Simulation summary

RuPt2Ni2Al5 (space group P4mm), neutral Ni vacancy (14-fold site), 40-atom cell; r2SCAN+rVV10; electronic DOS in a window of about ±0.4 eV centered on the Fermi energy 0.372 states/eV per atom
magnesium peroxide (MgO2) (space group Pa-3), Br substitutional on O, substituted fraction x = 1/32; hybrid DFT (HSE06) (remark: doubtful: it includes the strain energy of another functional's geometry); ΔE_sub 3.91 eV
trirutile-type MgBi2O6 (001) surface, 14.7 Å slab; DFT (PBEsol); E_vac − E_VBM 6.67 eV
spinel ZnGa2O4 (space group Fd-3m), Sc substituting for Ga, 1 in 8; hybrid DFT (HSE06); ΔE_sub -3.90 eV
CaOBr, Cl substitutional on Br in a sheet, substituted fraction x = 1/8; SG4 (remark: doubtful: it includes the strain energy of another functional's geometry); ΔE_sub -0.41 eV
BaFeSi3 (barium iron silicide) (space group I4mm), neutral Fe vacancy, 25-atom host supercell; TPSS; electronic DOS in a window of about ±0.4 eV centered on the Fermi energy 0.569 states/eV per atom
Sc-Ni-Al compound ScNiAl4 (space group P21/m), (110) surface, 3.8 Å slab; AM05; work function 3.80 eV
tricobalt boride (Co3B) (space group Pnma), (100) surface, 12.7 Å slab; hybrid DFT (HSE06) (remark: doubtful: the cells may be in different spin or electronic states, so their differences needn't come from the stated change); electronic DOS in a window of about ±0.2 eV centered on the Fermi energy 0.132 states/eV per atom; spin polarization near the Fermi level 37.37 %; maximum spin magnetic moment on a single atom 2.006 μB
LaLu3Te2SeS (space group Pm); DFT (PBEsol); compression modulus 78 GPa
Nb-Pt compound NbPt3 (space group P21/m); r2SCAN+rVV10; electronic DOS in a window of about ±0.4 eV centered on the Fermi energy 0.465 states/eV per atom
Cs2TaF2Br4 (110) surface (space group C2/m), 18.3 Å slab; DFT (r2SCAN); calculated VBM–CBM gap 0.00 eV
Sr2SbAsO6 (space group C2/m); hybrid DFT (HSE06); formation enthalpy -2.00 eV atom⁻¹
BeCdHg2Te4 (beryllium cadmium mercury telluride) (space group I-4); hybrid DFT (HSE06); mean atomic volume 31.5 Å³ per atom
Pt7Cu2 (space group P-31m); OFR2; electronic DOS in a window of about ±0.4 eV centered on the Fermi energy 1.108 states/eV per atom
LaYBiTe (lanthanum yttrium bismuth telluride) (space group R3m); DFT (PBEsol); electronic DOS in a window of about ±0.4 eV centered on the Fermi energy 0.453 states/eV per atom
Pd3Ni3GeSi5 (space group P4mm); optPBE-vdW; electronic DOS in a window of about ±0.4 eV centered on the Fermi energy 0.312 states/eV per atom
Sn3PtS6Se2 (space group P3m1), Sb substitutional on Se (next to 3 Pt), substituted fraction x = 1/6; HSE06+D3(BJ) (remark: doubtful: the moment doesn't fit the electron count, so bands are partly filled on this k-mesh); total spin magnetic moment of the cell 0.500 μB; maximum spin magnetic moment on a single atom 0.069 μB
Mg2Au3Cu (space group Cmmm); PET-MAD-S 1.6 (machine-learned potential); lowest zone-centre optic mode frequency (negative when imaginary) 11.78 cm⁻¹
Ca-Pd-Sn compound CaPd2Sn (space group P63/mmc), (10-10) surface, 3.9 Å slab; hybrid DFT (HSE06) (remark: doubtful); electronic DOS in a window of about ±0.2 eV centered on the Fermi energy 0.433 states/eV per atom
FeSi2 (space group P4/mmm), (101) surface, 11.9 Å film; hybrid DFT (HSE06); work function 4.66 eV; vs measured: FeSi2 (Cmce): work function = 4.7 eV (film, ultraviolet photoelectron spectroscopy)
Mg2ZnO3 (magnesium zinc oxide) (space group Cmmm), (010) surface, 19.1 Å slab; rigid-ion Morse (force field); surface energy 1.07 J m⁻²
Y-Sc-Pt compound YSc2Pt9 (space group P4/mmm), Ta substitutional on Sc, substituted fraction x = 1/4; DFT (r2SCAN); a 4.018 Å; c lattice constant 12.03 Å; average bond length at the dopant site (12 nearest neighbors) 2.793 Å; atomic volume change ΔΩ/Ω_0 -0.274 %
Ni-Au-Sn compound NiAu2Sn4 (space group C2/m), (110) surface, 7.7 Å slab; DFT (r2SCAN); electronic DOS in a window of about ±0.2 eV centered on the Fermi energy 0.454 states/eV per atom
NaCl-type gallium nitride, Hf substitutional on Ga, substituted fraction x = 1/27; hybrid DFT (HSE06) (remark: doubtful: it includes the strain energy of another functional's geometry); ΔE_sub -2.77 eV
Zr10Si7 (zirconium silicide) (space group P-31m); optB86b-vdW; electronic DOS in a window of about ±0.4 eV centered on the Fermi energy 0.627 states/eV per atom
Ca2IrCuN (calcium iridium copper nitride) (space group P4/mmm), neutral Ir vacancy, 30 atoms per supercell, pure elements as reference; hybrid DFT (HSE06) (remark: doubtful: it includes the strain energy of another functional's geometry); defect formation energy 2.51 eV
Sr-Ca-Zn compound Sr3CaZn4 (space group P4/mmm), Hf substitutional on Ca, substituted fraction x = 1/4; DFT (r2SCAN); a 3.787 Å; c lattice constant 15.27 Å; average bond length at the dopant site (8 nearest neighbors) 2.834 Å; atomic volume change ΔΩ/Ω_0 -2.389 %
MgTi2O5 (space group C2/c), Sc substituting for Ti, 1 in 12; DFT (PBEsol); ΔE_sub 1.60 eV
KMnCl3 (space group P4/mbm); DFT (r2SCAN) (remark: not the ground state); mean atomic volume 24.8 Å³ per atom
InAl3P2As2 (11-20) surface (space group R3m), 6.0 Å slab; hybrid DFT (HSE06); E_vac − E_VBM 5.89 eV
Sn6SiO8 (space group F-43m), Mn substitutional on Sn, doped with 8.33% manganese; hybrid DFT (HSE06); a 10.30 Å; average bond length at the dopant site (2 nearest neighbors) 1.977 Å; atomic volume change ΔΩ/Ω_0 -2.241 %
La-Rh-Hg compound LaRh4Hg (space group F-43m); BEEF-vdW; formation enthalpy -0.28 eV atom⁻¹